DFT results

compound & symmetry & case & theory & remark & result & experiment \\
\hline
cubic ZrTiC & F-43m, #216 & - & DFT (r2SCAN) & - & bulk modulus B0 134 GPa & - \\
orthorhombic AcTaO4 & Cmc2_1, #36 & - & DFT (PBEsol) & - & magnetization M 0.00 Bohr magnetons per atom & - \\
rhombohedral Ti2Mo2Ru & R-3m, #166 & - & DFT (r2SCAN) & - & mean atomic volume 15.3 Å³/atom & - \\
monoclinic FeSiP6 & C2/m, #12 & - & DFT (r2SCAN) & - & mean atomic volume 15.3 Å³/atom & - \\
monoclinic Na2Zr7N10 & C2/m, #12 & He in an interstitial position & DFT (r2SCAN) & in a cell of 38 atoms & binding energy of a single interstitial He atom -0.15 eV; relaxation volume of one He interstitial 1.2 Å³ & - \\
(001)-oriented tetragonal CeMnSi surface & P4/nmm, #129 & - & DFT (r2SCAN) & - & energy of hydrogen adsorption with the regularized-restored SCAN (r²SCAN) functional -0.44 eV; energy of nitrogen adsorption with the regularized-restored SCAN (r²SCAN) functional -1.77 eV; r2SCAN-calculated ΔΔE_ads(H − N) 1.32 eV & - \\
cubic NiZnAs & F-43m, #216 & - & DFT (r2SCAN) & - & bulk modulus B0 115 GPa & - \\
monoclinic potassium sesquioxide (K4(O2)3) & C2, #5 & - & DFT (r2SCAN) & - & E_form -1.04 eV per atom & K2O3 (phase not stated): formation enthalpy = -523 kJ/mol (298.15 K) \\
hexagonal LiPd6Pb & P6_3/mmc, #194 & - & DFT (r2SCAN) & - & mean atomic volume 15.8 Å³/atom & - \\
orthorhombic ThPdSn & Pnma, #62 & spin-restricted & DFT (r2SCAN) & - & mean atomic volume 23.8 Å³/atom & - \\
Ho7FeI12 & R-3 & - & r²SCAN+rVV10 & - & mean atomic volume 35.6 Å³/atom & volume = 35.89 Å³/atom (293 K, diffraction) \\
monoclinic silicon nitride (Si3N4) & C2/m, #12 & - & DFT (PBEsol) & - & modulus of elasticity in shear 94 GPa; Young's modulus E 238 GPa & Si3N4 (P63/m): Young's modulus = 314 GPa (ceramic, hot-pressed, 97% Si3N4 with additives); Si3N4 (phase not stated): shear modulus = 123 GPa (ceramic, hot-pressed) \\
orthorhombic CsWS3 & Immm, #71 & - & r²SCAN+rVV10 & - & bulk modulus B0 13 GPa & - \\
trigonal Sn2GeO6 & P321, #150 & - & DFT (r2SCAN) & - & ρ 6.82 g/cm3; E_compound − E_competing phases 11 meV/atom; E_coh 4.89 eV per atom & - \\
triclinic CsRb3InHf2ZrSbO12 & P1, #1 & - & G₀W₀@r²SCAN (with r²SCAN's spin-orbit coupling added) & - & computed smallest direct gap from G0W0 with spin-orbit coupling 4.84 eV; computed direct QP gap minus fundamental QP gap (G_0W_0, SOC included) 0.02 eV & - \\
rhombohedral ordered GaTe0.5Se0.5 & R3m, #160 & - & HSE06+D3 & - & computed energy band gap 1.10 eV & GaTe0.5Se0.5 (alloy, monoclinic, C2/m): band gap = 1.8 eV (nanostructure, photoluminescence) \\